Crystal  Space group  System  Theory  Remark  Result  measured
melilite-type Ba₂MgSi₂O₇ (001) surface  -  -  band alignment in G0W0 (on r2SCAN's bands)  about 3.3 eV more on a face of like energy  ionisation energy by G0W0 5.16 eV; electron affinity by G0W0 -2.43 eV; barrier for holes from CdTe by G0W0 at the most stable face -1.14 eV; limiting barrier from CdTe by G0W0 -1.14 eV  -
ZnFe₂O₄  Imma  -  r2SCAN+U  -  shear modulus 71 GPa; Young's modulus 189 GPa  ZnFe2O4 (Fd-3m): shear modulus = 62.5 GPa (single crystal, Hill average of ultrasonic elastic constants of Watanabe et al.)
W2Al3Ge  C2  -  r²SCAN  -  formation energy -0.08 eV/atom  -
TaIr₂Zn  I4/mmm  -  r²SCAN  -  shear modulus 113 GPa; Young's modulus 297 GPa  -
Ba₉Nb₁₀O₃₀  P-1  -  HSE06  -  net magnetic moment 0.06 μB/atom  -
CsCl-type CoSi  Pm-3m  -  r²SCAN  -  net magnetic moment 0.46 μB/atom  -
Sc₈As₄Se₃  C2/m  -  r²SCAN  -  volume 21.3 Å³/atom  -
BiCu3S3  P212121  (011) surface  r²SCAN  -  surface energy 0.35 J/m2  -
BaSn3O4  P-62c  interstitial Ni  r2SCAN, against HSE06's band edges  -  defect's donor level, below the conduction-band bottom 1.51 eV; defect's deepest level, from the nearer band edge 1.05 eV; defect's acceptor level, above the valence-band top 2.05 eV  -
TbO(NO₃)  P-42₁m  -  r2SCAN+rVV10  -  density 5.24 g/cm³; energy above competing phases 54 meV/atom  -
TiVO₃ (01-12) surface  R-3  -  r²SCAN  on (01−12), C next to V, O to Ti  energy of CO2's fragments side by side in r2SCAN -0.80 eV  -
MgSc₅N₆ (10-1) surface  C2/m  -  r²SCAN  on (10−1), next to N  energy of H2's fragments side by side in r2SCAN -3.39 eV  -
IrZn₁₅ (0001) surface  P-6m2  -  r²SCAN  -  surface energy 0.77 J/m2  -
Sc₄P₃Te  R-3m  -  r2SCAN+rVV10  -  net magnetic moment 0.00 μB/atom  -
ordered CdSe₀.₅S₀.₅  P3m1  -  the study of doping limits (r2SCAN, against HSE06's band edges)  -  n-type doping limit below the conduction-band bottom -0.909 eV; p-type doping limit above the valence-band top -0.25 eV  -
TmRuZn (101) surface  Imma  -  r²SCAN  -  surface energy 1.53 J/m2  -